Simulation summary

- schafarzikite (FeSb2O4): DFT-r2SCAN (remark: without LO-TO splitting) highest zone-center phonon frequency 712 cm⁻¹ [measured: highest zone-centre phonon = 709 cm⁻¹ (polarised Raman)]
- α-Zn3P2 (P42/nmc): vdW-DF3-opt2 volume 18 Å³ per atom [measured: volume = 18.59 Å³/atom (diffraction)]
- PbFCl-type BiOBr, structure relaxed with r2SCAN+rVV10: LC-ωPBE computed least direct gap 8.05 eV [measured: smallest direct gap = 3.0 eV (293 K, optical absorption)]
- L10 IrNb: DFT-PBE volume 16 Å³ per atom [measured: volume = 15.65 Å³/atom (diffraction)]
- 1T-PtS2: BEEF-vdW lattice constant a 3.584 Å, lattice constant c 5.862 Å [measured: a = 3.542, c = 5.043 Å (CdI2 type, single crystal)]
- FeV2O4 (Fd-3m): vdW-DF3-opt2 spin moment of Fe 3.05 μB, spin moment of V 1.45 μB [measured: ordered moment = 0.85 μB (spinel, for V)]
- silver vanadium oxide (Ag4V2O7) (Pbca), r2SCAN-optimized structure: G0W0 from r2SCAN computed least direct gap 2.75 eV
- rock-salt PbTe (Fm-3m): revPBE+D3 electronic permittivity 28.1 [measured: electronic permittivity = 32.8 (NaCl type, 300 K)]
- full-Heusler SnMnNi2: MACE-MPA-0 (a learned potential that was trained on PBE), at its own relaxed structure and not DFT's formation energy -0.2 eV per atom [measured: formation enthalpy = -119 kJ/mol (give or take 0.03, by high-temperature direct reaction calorimetry)]
- orthorhombic perovskite MnNaF3: HSEsol computed band gap 4.8 eV
- rock-salt CaSe (Fm-3m): RPBE computed band gap 2.3 eV [measured: band gap = 3.85 eV (NaCl type, single crystal, 2 K, indirect, X conduction band to Gamma valence band)]
- perovskite ScPrO3: HSEsol electronic permittivity 4.31
- rock-salt YbS: DFT (LDA) bulk modulus 80 GPa [measured: bulk modulus = 72 GPa]
- rhenium carbide (Re2C) (P63/mmc): r2SCAN+D4 elastic constant C33 1008 GPa, elastic constant C44 270 GPa, elastic constant C66 270 GPa
- defect chalcopyrite ZnGa2S4 (I-4): DFT-HSE06 formation energy -0.9 eV per atom
- rubidium copper vanadium sulfide (RbCu2VS4) (Ama2): r2SCAN+D3 computed least direct gap 1.40 eV [measured: band gap = 1.45 eV (optical measurement)]
- full-Heusler SnTiPd2: rVV10 formation energy -0.5 eV per atom
- Heusler GaTiCo2: DFT-PBE volume 12 Å³ per atom [measured: volume = 12.50 Å³/atom (diffraction)]
- Sn2ZnSr2OS6 (P-421m), r2SCAN-optimized structure: DFT-HSE06 computed least direct gap 3.15 eV [measured: band gap = 3.52 eV (tetragonal)]
- Eu (Im-3m): vdW-DF2 isotropic shear modulus 8.66 GPa, isotropic Young's modulus 21.9 GPa, isotropic Poisson's ratio 0.263, elastic constant C11 19.2 GPa, elastic constant C12 13.5 GPa, elastic constant C13 13.5 GPa [measured: Eu (bcc, Im-3m): shear modulus = 7.8 GPa (300 K), Young's modulus = 18.2 GPa (298 K), Poisson's ratio = 0.167]
- cesium silver fluoride (Cs2AgF4) (Cmce): LAK computed band gap 0.7 eV [measured: Cs2AgF4 (phase not stated): optical gap = 2.2 eV (charge-transfer absorption, optical absorption)]
- B2 ZrCo (Pm-3m): DFT-PBE (remark: in its own antiferromagnetic order) net magnetic moment 0.0 μB per atom
- Pb2VO8Se2Cl (P21): BEEF-vdW lattice constant a 8.634 Å, lattice constant b 5.414 Å, lattice constant c 11.085 Å, cell angle β 112.41 degrees [measured: a = 8.333, b = 5.317, c = 10.71 Å (single crystal, 293 K, single-crystal X-ray diffraction, on the paper's own axes)]
- orthorhombic SnCaO3: r2SCAN0 volume 12 Å³ per atom [measured: volume = 12.42 Å³/atom (diffraction)]